Y<sub>2</sub>PtAg (Fm-3m) by PET-OMAD-S (machine-learned potential) (remark: without LO-TO splitting) -> maximum zone-center phonon frequency (no LO-TO splitting) 177 cm-1
HfRhBi (F-43m) by N12 (remark: without LO-TO splitting) -> maximum zone-center phonon frequency (no LO-TO splitting) 187 cm-1
Y3InO (Pm-3m) by DFT-PBEsol (remark: without LO-TO splitting) -> maximum zone-center phonon frequency (no LO-TO splitting) 407 cm-1
VTe<sub>2</sub> (P-3m1) by rVV10 (remark: without LO-TO splitting) -> maximum zone-center phonon frequency (no LO-TO splitting) 248 cm-1
NaLi<sub>2</sub>BiI<sub>6</sub> (R3), -1.5% isotropic strain within the (0001) plane by DFT-PBEsol (remark: without LO-TO splitting) -> maximum zone-center phonon frequency (no LO-TO splitting) 230 cm-1
HfTiInAl (P4mm) by DFT-PBEsol (remark: without LO-TO splitting) -> maximum zone-center phonon frequency (no LO-TO splitting) 316 cm-1
CoPt<sub>2</sub>Cu (P4/mmm) by DFT (r2SCAN) (remark: without LO-TO splitting) -> maximum zone-center phonon frequency (no LO-TO splitting) 253 cm-1
PtNiGe<sub>2</sub>Si<sub>2</sub> (R-3m) by DFT (r2SCAN) (remark: without LO-TO splitting) -> maximum zone-center phonon frequency (no LO-TO splitting) 300 cm-1
Rb<sub>2</sub>CsKAg<sub>4</sub>Te<sub>4</sub> (C2/m) by DFT (r2SCAN) (remark: without LO-TO splitting) -> maximum zone-center phonon frequency (no LO-TO splitting) 143 cm-1
BaMgNa<sub>2</sub>V<sub>2</sub>O<sub>8</sub> (P-3) by DFT-PBEsol (remark: without LO-TO splitting) -> maximum zone-center phonon frequency (no LO-TO splitting) 902 cm-1
IrSi2 (Cmce) by DFT-PBEsol (remark: without LO-TO splitting) -> maximum zone-center phonon frequency (no LO-TO splitting) 454 cm-1
Na2Li2TiO4 (C2/m) by DFT (r2SCAN) (remark: without LO-TO splitting) -> maximum zone-center phonon frequency (no LO-TO splitting) 655 cm-1
HfTaNiSi<sub>3</sub> (Amm2) by hybrid DFT (HSE06) (remark: without LO-TO splitting) -> maximum zone-center phonon frequency (no LO-TO splitting) 396 cm-1
ScZnAlO<sub>4</sub> (R3m) by PET-OMat-S (machine-learned potential) (remark: without LO-TO splitting) -> maximum zone-center phonon frequency (no LO-TO splitting) 675 cm-1
Pb<sub>2</sub>CGe (P6<sub>3</sub>mc) by DFT (r2SCAN) (remark: without LO-TO splitting) -> maximum zone-center phonon frequency (no LO-TO splitting) 454 cm-1
HfZrZnIn (P4mm), fixed HfTiZnIn cell by DFT-PBEsol (remark: without LO-TO splitting) -> maximum zone-center phonon frequency (no LO-TO splitting) 229 cm-1
In<sub>4</sub>GaAs<sub>4</sub>Sb (R3m) by SevenNet-l3i5 (machine-learned potential) (remark: without LO-TO splitting) -> maximum zone-center phonon frequency (no LO-TO splitting) 220 cm-1
VInO<sub>2</sub> (R-3m) by MACE-MPA-0 (machine-learned potential) (remark: without LO-TO splitting) -> maximum zone-center phonon frequency (no LO-TO splitting) 526 cm-1
cyclohexasulfur (S) by HSE06+D3 (remark: without LO-TO splitting) -> maximum zone-center phonon frequency (no LO-TO splitting) 498 cm-1; vs experiment: highest zone-centre phonon 471 cm⁻¹ (183 K, Raman)
Ni<sub>3</sub>ZnC (Pm-3m), +1.6% isotropic strain within the (001) plane by hybrid DFT (HSE06) (remark: without LO-TO splitting) -> maximum zone-center phonon frequency (no LO-TO splitting) 607 cm-1
ferroelectric LiTaO<sub>3</sub>, +4.5% isotropic strain within the (0001) plane by DFT-PBEsol (remark: without LO-TO splitting) -> maximum zone-center phonon frequency (no LO-TO splitting) 894 cm-1
Ti2Cr2C3 (C2/m) by DFT (r2SCAN) (remark: without LO-TO splitting) -> maximum zone-center phonon frequency (no LO-TO splitting) 760 cm-1
Mg<sub>3</sub>Cd<sub>2</sub>ZnO<sub>6</sub> (Amm2) by rVV10 (remark: without LO-TO splitting) -> maximum zone-center phonon frequency (no LO-TO splitting) 563 cm-1
SnPb<sub>3</sub>Se<sub>3</sub>Te (R3m) by GFN1-xTB (tight binding) (remark: without LO-TO splitting) -> maximum zone-center phonon frequency (no LO-TO splitting) 196 cm-1
Cd<sub>3</sub>ZnTe<sub>4</sub> (Amm2), ε_[100] = +3%, uniaxial by hybrid DFT (HSE06) (remark: without LO-TO splitting) -> maximum zone-center phonon frequency (no LO-TO splitting) 161 cm-1
ZrPt<sub>3</sub>S<sub>3</sub>Se<sub>5</sub> (Pm) by rVV10 (remark: without LO-TO splitting) -> maximum zone-center phonon frequency (no LO-TO splitting) 346 cm-1
Hf<sub>2</sub>TiC<sub>3</sub> (I4/mmm) by PET-OMAD-S (machine-learned potential) (remark: without LO-TO splitting) -> maximum zone-center phonon frequency (no LO-TO splitting) 705 cm-1
IrCoSi2 (P21) by MACE-MPA-0 (machine-learned potential) (remark: without LO-TO splitting) -> maximum zone-center phonon frequency (no LO-TO splitting) 409 cm-1
Ti<sub>4</sub>GaIn (P-6m2) by DFT-PBEsol (remark: without LO-TO splitting) -> maximum zone-center phonon frequency (no LO-TO splitting) 298 cm-1
CdGeN2 (I-42d) by DFT-PBEsol (remark: without LO-TO splitting) -> maximum zone-center phonon frequency (no LO-TO splitting) 759 cm-1
AlN (P4<sub>2</sub>/mnm), -2% isotropic strain within the (110) plane by DFT (r2SCAN) (remark: without LO-TO splitting) -> maximum zone-center phonon frequency (no LO-TO splitting) 868 cm-1; vs experiment: AlN (F-43m): highest zone-centre phonon 646 cm⁻¹ (film, infrared spectroscopic ellipsometry)
SrNiSeO<sub>6</sub> (P312), at 2 GPa by DFT (r2SCAN) (remark: without LO-TO splitting) -> maximum zone-center phonon frequency (no LO-TO splitting) 733 cm-1